Computed values

When the Ba-Pt-Au compound BaPtAu4 (Cmmm, No. 65) (under an applied pressure of 1 GPa) is calculated with PBEsol, the cell volume per atom is 21 A^3/atom. We ran MACE-MPA-0 (machine-learned potential) on CuAl3N2S2 (P-4m2) and found that its elastic constant C44 is 59.12 GPa, its VRH Poisson's ratio is 0.321, its polycrystalline longitudinal elastic wave velocity v_l is 7.467 km/s, its speed of sound (shear waves, polycrystal) is 3.834 km/s and its θ_D from the mean sound velocity is 527.0 K. We ran HSE06 on the barium titanium iron oxide Ba2TiFeO6 (Fm-3m, No. 225) and found that its calculated bandgap is 0.0 eV. When Ti5MoCo4 (P4/mmm) (-0.75% biaxial strain in the (110) plane) is calculated with r2SCAN+rVV10, the D(E) averaged from about 0.2 eV below to about 0.2 eV above E_F is 0.952 states/eV per atom, the strain-induced change in total energy is 1.216 meV/atom and the average of the two in-plane principal stresses (tension taken as positive) is -2.150 GPa. When Sr2BN2I (R-3m, No. 166) is calculated with BEEF-vdW, the calculated direct band gap is 2.927 eV. When BaCaIrGa (R3m) is calculated with HSE06, the D(E) averaged from about 0.2 eV below to about 0.2 eV above E_F is 0.586 states/eV per atom. We ran r2SCAN on the scandium indium bismuth oxide ScInBiO2 (I4mm, No. 107) (under biaxial strain of +1.2% in the (001) plane) and found that its a-axis length is 3.777 Å, its lattice constant c is 13.04 Å, its crystallographic density D_x is 7.158 g/cm^3, its average nearest-neighbor distance is 2.355 Å, its shortest Bi–X distance (X in the first shell) is 3.361 Å and its longest Bi–neighbour distance in the first coordination sphere is 3.790 Å. When LaCuAl6 (P4/mmm) is calculated with PBEsol, the wavenumber of the lowest-lying optical phonon at the Brillouin zone centre (negative if imaginary) is 77.19 cm⁻¹, the ab-plane electron-phonon resistivity at 300 K is 19.94 micro-ohm cm, the c-axis resistivity due to electron-phonon scattering at 300 K is 34.27 micro-ohm cm, the electron-phonon interaction constant lambda is 0.283 and the electron mean free path at 300 K is 10.79 nm. When Ba4PbTeSe4 (I4/m, No. 87) is calculated with r2SCAN, the crystallographic density D_x is 5.444 g/cm^3, the average nearest-neighbor distance is 3.258 Å, the a-axis length is 10.53 Å, the lattice constant c is 6.609 Å and the mean bond length between the Ba site and its 6 nearest neighbours is 3.333 Å. When FeSi (R-3m) is calculated with SCAN+rVV10, the D(E) averaged from about 0.4 eV below to about 0.4 eV above E_F is 0.392 states/eV per atom. We ran PBEsol on the rubidium potassium gold arsenide RbKAuAs (P2_1/m, No. 11) and found that its calculated bandgap is 0.9 eV. We ran GFN1-xTB (tight binding) on Al4PAs3 (Amm2, No. 38) and found that its wavenumber of the lowest-lying optical phonon at the Brillouin zone centre (negative if imaginary) is 47.90 cm⁻¹. When the Sr-Mg-Ag-Bi compound SrMgAgBi (F-43m, No. 216) is calculated with PET-OMAD-S (machine-learned potential), the formation energy from the elements is -0.3 eV atom⁻¹. We ran vdW-DF3-opt1 on zinc-blende ZnS (F-43m, No. 216) (under biaxial strain of +0.8% in the (110) plane) and found that its strain-induced change in total energy is 1.089 meV/atom and its average of the two in-plane principal stresses (tension taken as positive) is 1.149 GPa. When the Al-Co-Ni compound AlCo2Ni (P4/mmm, No. 123) is calculated with PET-OMat-S (machine-learned potential), the cell volume per atom is 11 A^3/atom. When the barium aluminum oxide BaAl2O4 (C2, No. 5) (uniaxial strain ε = -1.2% along [001]) is calculated with PBEsol, the static relative permittivity is 13. When the Sr-Zn-Al compound Sr2ZnAl3 (Cm, No. 8) is calculated with vdW-DF-cx, the D(E) averaged from about 0.2 eV below to about 0.2 eV above E_F is 0.426 states/eV per atom. When Ga4PAs2Sb (I-42m, No. 121) is calculated with r2SCAN (remark: without LO-TO splitting), the top zone-centre optical mode is 350 cm⁻¹. When TiMnRhGe (F-43m) (+1.6% biaxial strain in the (001) plane, other dimensions held) is calculated with HISS, the calculated direct band gap is 1.997 eV, the strain-induced change in total energy is 10.93 meV/atom and the average of the two in-plane principal stresses (tension taken as positive) is 8.148 GPa. When the aluminum telluride AlTe (R-3m, No. 166) (under biaxial strain of -1.5% in the (0001) plane) is calculated with PET-OMat-S+D3(BJ) (machine-learned potential), the strain-induced change in total energy is 3.473 meV/atom and the average of the two in-plane principal stresses (tension taken as positive) is -1.259 GPa. When the zirconium carbide Zr2C (P-3m1, No. 164) (keeping the Ta2C lattice) is calculated with HSE06, the D(E) averaged from about 0.2 eV below to about 0.2 eV above E_F is 0.416 states/eV per atom and the average v_F is 4.097 10⁵ m/s. When Sr2SiO4 (Fddd, No. 70) is calculated with r2SCAN, the electron band mass is 0.43 mₑ. We ran PBEsol on the cesium sodium osmium oxide CsNaOsO4 (I-4, No. 82) (remark: doubtful: two programs disagree under PBEsol) and found that its electron band mass is 3.62 mₑ. We ran HISS on rhombohedral double perovskite Ba2BiTaO6 (remark: doubtful: the cells may differ in a second way, such as a distortion that only some of them made, so their differences needn't come from the stated change) and found that its calculated direct band gap is 4.170 eV. As measured, Ba2BiTaO6 (R-3) has a band gap of 3.2 eV (film, 40 nm, optical absorption). When the cesium rubidium gold hydride CsRbAu2H6 (I-4m2, No. 119) is calculated with r2SCAN+D3(BJ), the static relative permittivity is 8. When the rhodium zinc antimonide Rh3Zn2Sb (P-3m1, No. 164) (uniaxially strained by +3% along [11-20], zero transverse strain) is calculated with PET-OMat-S (machine-learned potential) (remark: without LO-TO splitting), the top zone-centre optical mode is 186 cm⁻¹. We ran r2SCAN on MgGeN2 (R3m, No. 160) (uniaxial strain ε = +1% along [0001]) and found that its strain-induced change in total energy is 1.005 meV/atom and its uniaxial stress (+ tensile, − compressive) is 2.908 GPa. When Zn5Al2S8 (I-4m2) is calculated with PBEsol, the static relative permittivity is 9. When kesterite Cu2ZnSnSe4 (I-4) (-3% uniaxial strain along [001]) is calculated with r2SCAN, the wavenumber of the lowest-lying optical phonon at the Brillouin zone centre (negative if imaginary) is 58.93 cm⁻¹, the average κ_L at 300 K is 6.870 W/(m·K), the 300 K lattice thermal conductivity (LTC) transverse to the c axis is 6.819 W/(m·K), the c-axis lattice thermal conductivity at 300 K is 6.973 W/(m·K) and the κ_l,avg (300 K, no isotope scattering) is 6.939 W/(m·K). In the lab, Cu2ZnSnSe4 (I-4) shows a thermal conductivity of 3.75 W/(m K) (at slightly above 300 K, on a pressed powder). In the lab, unstrained Cu2ZnSnSe4 (I-4) shows a thermal conductivity of 3.3 W/(m K) (300 K). We ran PET-MAD-S 1.6 (machine-learned potential) on BaCa2I4Br2 (C2, No. 5) and found that its cell volume per atom is 43 A^3/atom. When the strontium barium sulfide SrBa3S4 (Cmmm, No. 65) is calculated with mBJ, the hole conductivity effective mass (directional harmonic mean) is 0.756 mₑ. When the indium aluminum nitride InAl3N4 (Pm, No. 6) (under biaxial strain of -1% in the (010) plane) is calculated with DD-RSH-CAM, the calculated direct band gap is 4.046 eV.